Compound	Symmetry	System	Functional	Remark	Result	expt.
In<sub>2</sub>Te	Fmm2	[100]–[010] shear strain: +1.8%	GGA-PBEsol	-	average DOS within approximately ±0.2 eV of the Fermi level 0.375 states/eV per atom; mean Fermi velocity ⟨v<sub>F</sub>⟩ 7.722 10⁵ m/s; energy difference ΔE with respect to the unstrained lattice 0.850 meV/atom; tangential stress 0.509 GPa	-
NaLuTe<sub>2</sub>	P6<sub>3</sub>/mmc	-	r²SCAN	-	mean atomic volume 31.3 Å3/atom	-
BaInP	P6<sub>3</sub>/mmc	-	r²SCAN	-	average DOS within approximately ±0.2 eV of the Fermi level 0.459 states/eV per atom	-
Ge13C3	R3m	-	PET-MAD-S 1.6 (machine-learned potential)	-	Voigt–Reuss–Hill shear modulus 50.65 GPa; E<sub>VRH</sub> 127.2 GPa; elastic modulus C<sub>11</sub> 151.9 GPa; elastic modulus C<sub>12</sub> 43.00 GPa; elastic modulus C<sub>13</sub> 50.62 GPa; elastic modulus C<sub>33</sub> 196.2 GPa	-
SrAg<sub>2</sub>SeTe	P3m1	-	PET-OMAD-S (machine-learned potential)	without LO-TO splitting	maximum zone-center phonon frequency (no LO-TO splitting) 149 1/cm	-
MnGaGe	P4/nmm	AFM, alternating (001) planes	r²SCAN	-	net magnetic moment μ 0.00 μB per atom	MnGaGe (P4/nmm): saturation moment per atom = 0.5533 μB (4.2 K, saturation magnetization)
Bi<sub>2</sub>Te<sub>2</sub>ICl	P3m1	-	r2SCAN+D3(BJ)	-	mean atomic volume 35.8 Å3/atom	-
Cs<sub>4</sub>Pb<sub>4</sub>I<sub>3</sub>Cl<sub>9</sub>	Pm	+3% biaxial strain parallel to (100)	HSE06	-	computed minimum direct band gap 3.529 eV; orientationally averaged effective hole mass (harmonic average) 1.821 m_e	-
KBaSb	P-62m	-	PET-OMat-S (machine-learned potential)	-	mean atomic volume 41.8 Å3/atom	-
ZrTeFI	R3m	-	LDA	-	formation energy per atom -1.91 eV/atom	-
Rh<sub>8</sub>Cu	I4/mmm	-	GFN1-xTB (tight binding)	-	B<sub>0</sub> 177 GPa	-
Y<sub>3</sub>TaO<sub>7</sub>	Cmcm	[001]–[100] shear strain: +2.25%	GGA-PBEsol	-	orientationally averaged effective hole mass (harmonic average) 1.748 m_e; energy difference ΔE with respect to the unstrained lattice 2.043 meV/atom; tangential stress 2.235 GPa	-
ZnAc2O4	I4/mmm	-1% biaxial strain in the (001) plane	r²SCAN	-	mean atomic volume 14.7 Å3/atom	-
Pt<sub>2</sub>VNiGe<sub>2</sub>	P-4m2	-	PBEsol+SOC	-	net magnetic moment μ 0.26 μB per atom	-
MnRh<sub>2</sub>Al<sub>4</sub>	R-3m	at the lattice parameters of MnCo<sub>2</sub>Al<sub>4</sub>	revTPSS	-	average DOS within approximately ±0.2 eV of the Fermi level 0.310 states/eV per atom; DOS spin polarization near E<sub>F</sub> -13.89 %; largest local spin magnetic moment μ<sub>spin</sub> 2.819 μ_B	-
Sc<sub>6</sub>WO<sub>12</sub>	R-3	uniaxial strain ∥ [1-100]: +1%	SCAN0	-	computed VBM–CBM gap 5.72 eV	-